compound; symmetry; system; experimental value; functional; calculated direct gap Eg,dir [eV]
Al3Ga5N8; Cm; +0.75% [001] uniaxial strain; -; GGA-PBEsol; 2.619
Cs2Nb2I3Br3; Amm2; +1% biaxial strain in the (001) plane, other dimensions held; -; HSE06@PBE; 1.668
AsGa6P5; P-4m2; +0.5% [100] uniaxial strain; -; HSE06@PBE; 2.130
Cl6SnTl2; Fm-3m; (001)-plane biaxial strain: -1.2%; -; PBEsol0; 4.320
GaSeTeTl; C2; -; -; GLLB-SC; 0.778
NaAgSe; P4/nmm; -0.75% biaxial strain in the (001) plane; -; HSE06; 1.085
Ge2SSe; Pmn2_1; -; Ge2SSe (alloy, Pnma): smallest direct gap = 1.38 eV (polarised absorption and photoreflectance); GW (G₀W₀@PBE); 1.578
Cu2GaO4Sc; P-3m1; -; -; BLYP; 1.176
RuSe2; Pnnm; -0.8% [010] uniaxial strain; -; PBE0; 2.587
InN; -; +0.75% [1-100] uniaxial strain; unstrained InN (wurtzite, P63mc): band gap = 0.69 eV (298 K); HSE06; 0.480
CsF3Mg; Pm-3m; -; -; GGA-PBEsol; 6.880
MoSe3TeW; -; two-dimensional structure, uniaxial strain of -0.75% parallel to the shortest primitive vector; -; GGA-PBEsol; 1.357
AlN2Sc; C2/m; -; -; GGA-PBEsol; 2.439
BaCl3Li; Pm-3m; -; -; r²SCAN; 4.858
GeO3Zr; I4/m; -; -; HSE06@PBE; 3.040
F6TiTl2; P-3m1; -; -; LDA+U; 3.779